At the PBEsol+D3(BJ) level, cubic MgSrSi in F4̄3m, no. 216 (remark: doubtful: it includes the strain energy of another functional's geometry) shows an E_mix (ref. Mg₂Si and Sr₂Si, both Fm3̄m) of -39.67 meV atom⁻¹.
At the HSE06 level, trigonal Cu₂BaSe₂ in P3̄m1, no. 164 (fixed SrCu₂Se₂ cell) shows a lowest optical phonon frequency at Γ (imaginary shown as negative) of 51.87 cm⁻¹.
At the PBEsol level, hexagonal Al₅PdY₃ in P6̄2m, no. 189 shows a DOS within ~0.2 eV of E_F of 0.319 states/eV per atom, an arithmetic mean of the Voigt and Reuss shear moduli of 62.53 GPa, a Hill-averaged Young's modulus of 152.2 GPa, an elastic stiffness coefficient c11 of 158.2 GPa, an elastic stiffness coefficient c12 of 52.22 GPa and an elastic stiffness coefficient c13 of 58.49 GPa.
According to r2SCAN+D3(BJ), monoclinic ordered Al₂S₂Te₀.₅Se₀.₅ in Cm, no. 8 ((100)-plane biaxial strain: -3%) has a cell volume per atom of 22 Å^3/atom.
At the LDA level, rhombohedral PbLa₂CdO₆ in R3, no. 146 shows a calculated E_g (direct) of 1.866 eV.
According to r2SCAN+D3(BJ)-ATM, monoclinic Sn₃Si₅GeC₃ in Cm, no. 8 ((001) plane strained biaxially by +3%, remaining dimensions unchanged) has a strain energy of 25.49 meV atom⁻¹ and an average in-plane stress (tensile positive) of 7.012 GPa.
According to r2SCAN+D3(BJ), monoclinic ordered In₀.₇₅Ga₀.₂₅Te₀.₅Se₀.₅ in Cm, no. 8 has a formation energy per atom of -0.5 eV per atom.
At the HSE06 level, orthorhombic Zn₂GeO₄ in Imma, no. 74 shows a formation energy per atom of -1.6 eV per atom.
At the PBEsol level, monoclinic Ba₆SSe₃Te₂ in C2/m, no. 12 (remark: doubtful) shows a conduction-band effective mass of 0.38 mₑ.
According to r2SCAN, orthorhombic Mg₃Se₂Te in Imm2, no. 44 has an orientationally averaged effective hole mass (harmonic average) of 0.745 mₑ.
According to r2SCAN+D3(BJ), InGa3N3As in Cm has a cell volume per atom of 15 Å^3/atom.
At the PBEsol+DMFT level, TiIrAs in P-62m shows a maximum dynamically screened moment of a d shell in the paramagnetic state of 0.196 μB, a largest instantaneous d-shell moment m_inst of 1.625 μB and a quasiparticle mass enhancement of 1.148.
At the HSE06 level, monoclinic ZnCoSi in P2₁/m, no. 11 (fixed CoAlSi cell) shows a DOS within ~0.2 eV of E_F of 0.306 states/eV per atom.
At the HISS level, rhombohedral ordered In₀.₇₅Ga₀.₂₅As in R3m, no. 160 shows a calculated VBM–CBM gap of 0.6 eV. Experimentally, In0.75Ga0.25As (alloy, F-43m) has a band gap of 0.57 eV (12 K, band-to-band photoluminescence peak).
At the PBEsol level, orthorhombic ordered Ta₁.₅Nb₁.₅Pt in Pmm2, no. 25 shows a calculated VBM–CBM gap of 0.0 eV.
According to LDA, Zr2VCr in R-3m (on the lattice of Zr2VMo) has a DOS within ~0.4 eV of E_F of 1.517 states/eV per atom, a spin polarisation near the Fermi level of -25.14 % and a largest local spin magnetic moment μ_spin of 1.773 μB.
At the r2SCAN level, monoclinic SbGa₃Se₄Te₂ in Cm, no. 8 (remark: doubtful) shows an orientationally averaged effective hole mass (harmonic average) of 0.815 mₑ.
At the PET-MAD-S 1.6 (machine-learned potential) level, GaAl6N3P4 in R3m shows a cell volume per atom of 16 Å^3/atom.
According to HISS+SOC, trigonal SnGe₃Si₈ in P3m1, no. 156 has a calculated E_g (direct) of 1.072 eV.
According to r2SCAN, tetragonal SnPt₂Au in P4/mmm, no. 123 has a mass density of 17.22 g/cm³, an average nearest-neighbour interatomic distance of 2.877 Å, a cell length a of 4.114 Å, a c of 4.022 Å and an average nearest-neighbor distance at the 12-coordinate Au site of 2.887 Å.
At the PBEsol level, Sr2PtPd3 in R-3m shows an elastic stiffness coefficient c33 of 185.5 GPa, an elastic stiffness coefficient c44 of 40.41 GPa, an isotropic Poisson ratio (VRH) of 0.323, a polycrystalline longitudinal sound velocity of 4.083 km s⁻¹, a S-wave velocity of the polycrystalline material of 2.089 km s⁻¹ and an elastic Debye temperature θ_D of 258.7 K.
According to HSE06, trigonal CuPdSb₂ in P3̄m1, no. 164 has a calculated VBM–CBM gap of 0.0 eV.
According to LDA, NbWMo2Se8 in Pmm2 (remark: doubtful: it includes the strain energy of another functional's geometry) has a formation energy per atom of -0.7 eV per atom.
According to SevenNet-l3i5 (machine-learned potential), tetragonal ZrBa₂S₂Te₂ in I4/mmm, no. 139 has an arithmetic mean of the Voigt and Reuss shear moduli of 16.96 GPa, a Hill-averaged Young's modulus of 44.85 GPa, an elastic stiffness coefficient c11 of 88.99 GPa, an elastic stiffness coefficient c12 of 35.13 GPa, an elastic stiffness coefficient c13 of 20.20 GPa and an elastic stiffness coefficient c33 of 60.53 GPa.
At the rSCAN level, tetragonal ZnNiBaAs₂ in I4̄m2, no. 119 shows a formation energy per atom of -0.7 eV per atom.
According to HISS, tetragonal CuNiZrSi₂ in I4̄m2, no. 119 (+1.2% axial strain in the [100] direction) has a cell volume per atom of 14 Å^3/atom.
According to r2SCAN+rVV10+SOC, Ga2AlAsSb2 in Imm2 has a cell volume per atom of 27 Å^3/atom.
According to N12, tetragonal ordered InP₀.₇₅Sb₀.₂₅ in I4̄2m, no. 121 has a bulk modulus of 61 GPa.
At the HSE06 level, rhombohedral HgGeF₆ in R3̄, no. 148 shows a conduction-band effective mass of 0.56 mₑ.
At the OFR2 level, orthorhombic Sc₂Si in Cmcm, no. 63 shows a cell volume per atom of 20 Å^3/atom.
At the PBEsol level, scheelite-type YVO4 in I41/a shows a bulk modulus of 154 GPa. As measured, it has a bulk modulus of 138 GPa (powder, high-pressure XRD).
At the SevenNet-0 (machine-learned potential) level, tetragonal Fe₃WSi₂ in P4/mmm, no. 123 (uniaxial [100] strain of +1.5%, laterally clamped) shows a strain energy of 2.621 meV atom⁻¹ and a uniaxial stress (tension positive) of 4.785 GPa.